DFT results

compound, symmetry, theory, volume [Å³/atom], observed
rhombohedral Ag₃O (silver oxide), "R3̄c, No. 167", r2SCAN, 15.8, Ag3O (P-31m): volume 15.16 Å³/atom (diffraction)